Calculated properties

Ti13Co8Al9 (R3m) by GGA-PBE → net magnetic moment 0.08 μB/atom
tetragonal Ni3PtFe (I4mm) by GGA-PBEsol → net magnetic moment 0.99 μB/atom
cubic perovskite barium ruthenate (Pm-3m) by GGA-PBE (remark: doubtful) → net magnetic moment 0.42 μB/atom; vs expt.: saturation moment per atom 0.16 μB (3C cubic perovskite)
cubic manganese telluride (Fm-3m), biaxially strained by +1.5% in the (111) plane by GGA-PBEsol (remark: not the ground state) → net magnetic moment 2.14 μB/atom
tetragonal molybdenum dioxide, relaxed from the rutile structure by GGA-PBEsol → net magnetic moment 0.65 μB/atom
monoclinic NiLiP2O7 (C2), biaxially strained by +0.8% in the (100) plane by r2SCAN meta-GGA → net magnetic moment 0.09 μB/atom
VSeTe, two-dimensional (2D) nanosheet, ε = +3% along the shortest lattice translation, zero transverse strain by GGA-PBEsol → net magnetic moment 0.33 μB/atom
La2ScFeO6 (R-3), at 20 GPa by PBE+U → net magnetic moment 0.50 μB/atom
AgGaMnO4 (Cmcm) by PBE+U → net magnetic moment 0.46 μB/atom
hexagonal FeCsAs3O9 (P-6c2) by PBE+U → net magnetic moment 0.30 μB/atom
orthorhombic MnNa2Cl4 (Pbam), [001] axis strained uniaxially by +3% by HSE06 hybrid DFT → net magnetic moment 0.71 μB/atom
orthorhombic VTiO4 (Cmmm), biaxially strained by +0.75% in the (100) plane by GGA-PBE → net magnetic moment 0.17 μB/atom
Mo2V2S5Se3 (P3m1), +1.6% uniaxial strain along [1-100] by PBE+D3(BJ) → net magnetic moment 0.14 μB/atom
tetragonal FeCdMg2O4 (P4/mmm), under 2.5 GPa by GGA-PBEsol → net magnetic moment 0.37 μB/atom
orthorhombic Bi4Mn2MgCa (Pmm2), under 6 GPa by GGA-PBEsol → net magnetic moment 0.00 μB/atom
rhombohedral FeCrCl3Br3 (R3) by DFT-LDA → net magnetic moment 0.25 μB/atom